Calculated properties

With Boltzmann equation in PET-MAD, on a structure that the potential relaxed and DFT didn't, we obtain for NaSrVSiO6 (F-43m, cubic) (temperature: 300, grain: 20) an off-diagonal fraction κ_OD/κ_L at 300 K (phonon Boltzmann transport, MLFF) of 16.25 %, a relative weight of the four-phonon channel in the scattering of phonons that carry heat, from MLIP-based Boltzmann transport at 300 K of 13.1 %, a phonon mean free path at 50% cumulative lattice thermal conductivity at 300 K (BTE, machine-learning potential) of 6.2 nm, a lattice thermal conductivity along the a axis at 300 K from the Boltzmann transport equation with a machine learning interatomic potential of 6.18 W m-1 K-1, a MLIP-BTE κ_l ∥ b at 300 K of 6.18 W m-1 K-1 and a lattice thermal conductivity along the c axis at 300 K (BTE, MLIP) of 6.18 W m-1 K-1.
With HSE06, we obtain for Bi2Te3 (Fddd) a ΔE_f of -0.2 eV atom⁻¹. Experiment gives Bi2Te3 (R-3m) a formation enthalpy of -79.21 kJ/mol (powder, 298 K, EMF of concentration cells).